Computed values

With PET-OMat-S (machine-learned potential), we obtain for TiNbO4 [Cmmm] a volume of 12 Å³/atom. With PBE, we obtain for CsCl-type CsI ((110) biaxial strain, ε = -3.6%) a calculated smallest direct gap of 3.782 eV. As measured, unstrained CsI (B2 (CsCl-type), Pm-3m) has a band gap of 6.3 eV. With PBEsol, we obtain for Li2SrNb2O7 [I4/mmm] (+3% biaxial strain in the (001) plane) (remark: doubtful: the differences between the cells may be largely numerical noise or rounding) a mean electron effective mass of 0.43 m_e. Calculations on cubic Er-Au-Al compound ErAuAl [F-43m] with PBE yield a formation energy of -0.6 eV/atom. With PET-OMat-S+D3(BJ) (machine-learned potential), we obtain for trigonal ordered Hf0.25Zr0.75Se2 [P-3m1] a volume of 24 Å³/atom. With MACE-MPA-0 (machine-learned potential), we obtain for tetragonal Ir-Al compound IrAl2 [P4/mmm] a lowest optical phonon at the zone centre (negative if imaginary) of 161.7 cm⁻¹. With PET-MAD-S 1.6 (machine-learned potential), we obtain for orthorhombic sodium tin arsenide Na2SnAs2 [Ibam] a volume of 28 Å³/atom. Calculations on rhombohedral MgSiN2 [R3m] with mBJ yield a calculated smallest direct gap of 2.283 eV. In experiments on MgSiN2 (Pna21), the smallest direct gap is 6.35 eV (film, optical transmittance). With PBEsol, we obtain for monoclinic Zr6CN5 [P2/m] (uniaxial strain ε = +3.6% along [100]) a density of states within about 0.4 eV of the Fermi level of 0.300 states/eV per atom, an energy relative to the unstrained cell of 17.60 meV/atom and a uniaxial stress, positive in tension of 13.22 GPa. Calculations on wurtzite MgTe with r2SCAN+rVV10 yield a volume of 33 Å³/atom. Experiment gives it a volume of 32.42 Å³/atom (diffraction). Calculations on Y2PCl3 [P4/mmm] (+3% uniaxial strain along [110], other dimensions held) with PBEsol yield a density of states within about 0.2 eV of the Fermi level of 0.269 states/eV per atom, an energy relative to the unstrained cell of 7.488 meV/atom and a uniaxial stress, positive in tension of 3.073 GPa. With PBEsol, we obtain for trigonal indium aluminum nitride InAl2N3 [P3m1] ((0001) biaxial strain, ε = -1.5%) (remark: doubtful) a mean electronic relative permittivity of 5.737. Calculations on MoTi2Cr2N5 [R3m] with PBE yield a net magnetic moment of 0.4 μB/atom. With PBEsol, we obtain for tetragonal Mn-Co-Pt compound Mn2CoPt [P4/mmm] (in the Mn2CoNi lattice) a density of states within about 0.2 eV of the Fermi level of 0.794 states/eV per atom, a mean Fermi velocity of 3.186 10⁵ m/s, a spin polarisation near the Fermi level of 28.64 % and a largest spin moment on one atom of 3.166 μB. With LDA, we obtain for orthorhombic Fe-Co-Pt-Ni compound FeCoPtNi [Pmmm] (+2.4% biaxial strain parallel to (010), zero out-of-plane strain) a density of states within about 0.2 eV of the Fermi level of 0.811 states/eV per atom, a mean Fermi velocity of 3.406 10⁵ m/s, a spin polarisation near the Fermi level of -45.08 % and a largest spin moment on one atom of 2.860 μB. With PBE+D3(BJ), we obtain for hexagonal WMoSe2Te2 [P-6m2] ((0001) biaxial strain, ε = -0.75%) a lowest optical phonon at the zone centre (negative if imaginary) of 31.06 cm⁻¹.